Computed values

Calculations on ordered In0.125Al0.875N (space group Cm) with PET-OMAD-S (machine-learned potential) yield a volume per atom of 11.0 Å^3/atom.
Calculations on PdNi3Ge2Si2 (space group Pm) (at 3 GPa) with DFT (LDA) yield a volume per atom of 12.7 Å^3/atom.
Calculations on h-BN (biaxially strained by +1.5% in the (0001) plane) with rev-vdW-DF2 yield a volume per atom of 9.3 Å^3/atom. Measurements on unstrained BN (P63/mmc) find a volume of 9.04 Å³/atom (diffraction).
Calculations on YOBiS2 (space group P4/nmm) with PBE+D3(BJ)-ATM yield a volume per atom of 21.2 Å^3/atom.
Calculations on rock-salt TiN (space group Fm-3m) (+0.5% uniaxial strain along [001]) with PET-OMat-S (machine-learned potential) yield a volume per atom of 9.6 Å^3/atom. Measurements on unstrained TiN (Fm-3m) find a volume of 9.51 Å³/atom (diffraction).
Calculations on cubic perovskite CsCaF3 with DFT-PBE yield a volume per atom of 19.3 Å^3/atom.
Calculations on ordered VS1.5Se0.5 (space group P-6m2) with PBE+D3(BJ) yield a volume per atom of 17.1 Å^3/atom.
With DFT-PBE, we obtain for half-Heusler ScAuSn (space group F-43m) a volume per atom of 23.0 Å^3/atom. In the lab, it shows a volume of 22.04 Å³/atom (diffraction).
With DFT-PBE, we obtain for ordered Sc0.25In0.25Al0.5N (space group Pm) (under uniaxial strain of +3.6% in the [010] direction) a volume per atom of 12.9 Å^3/atom.
With DFT-PBEsol, we obtain for PbGeSi4 (space group Imm2) a volume per atom of 23.2 Å^3/atom.
Calculations on Co4TiAl3 (space group Im-3m) with EAM (force field) yield a volume per atom of 13.5 Å^3/atom.
Calculations on CuVOTe (space group P4/nmm) (biaxially strained by +1% in the (001) plane) with DFT-PBEsol yield a volume per atom of 15.4 Å^3/atom.
With DFT-r2SCAN, we obtain for theta-TaN a volume per atom of 10.8 Å^3/atom. Experiment gives it a volume of 10.78 Å³/atom (diffraction).
With CHGNet 0.3.0 (machine-learned potential), we obtain for WF3 (space group R-3c) (remark: doubtful: it relaxed to a cell whose proportions differ from the given one's by over 8%) a volume per atom of 17.2 Å^3/atom.
With SevenNet-l3i5 (machine-learned potential), we obtain for VCo2PtSi2 (space group P2_1/m) a volume per atom of 12.3 Å^3/atom.
With MACE-MPA-0 (machine-learned potential), we obtain for Ba2HgZnO4 (space group P4/mmm) (+2% biaxial strain in the (001) plane) a volume per atom of 19.9 Å^3/atom.
Calculations on CaMgGe (space group F-43m) with DFT-PBEsol yield a volume per atom of 25.3 Å^3/atom.
With PET-OMat-S (machine-learned potential), we obtain for CsCdF2I (space group Pmmm) (biaxially strained by -0.5% in the (001) plane) a volume per atom of 27.7 Å^3/atom.
Calculations on LaYPt4Ga4 (space group P4mm) (at 12 GPa) with PET-OMat-S (machine-learned potential) yield a volume per atom of 17.7 Å^3/atom.
Calculations on BAl2Sb2As (space group P3m1) with PBE+D4 yield a volume per atom of 23.9 Å^3/atom.
Calculations on ordered Ba0.5Ca0.5TiO3 (space group Amm2) (biaxially strained by +2% in the (001) plane) with PET-OMAD-S (machine-learned potential) yield a volume per atom of 12.4 Å^3/atom.
With CHGNet 0.3.0 (machine-learned potential), we obtain for MoRu2Ir2Al4 (space group P3m1) (under uniaxial strain of +3% in the [0001] direction) a volume per atom of 17.4 Å^3/atom.
With DFT-r2SCAN, we obtain for YScN2 (space group P4/mmm) (under uniaxial strain of -4.5% in the [100] direction) a volume per atom of 12.8 Å^3/atom.
Calculations on Cs4TiGeCl12 (space group R-3m) (at 4 GPa) with DFT-PBE yield a volume per atom of 26.3 Å^3/atom.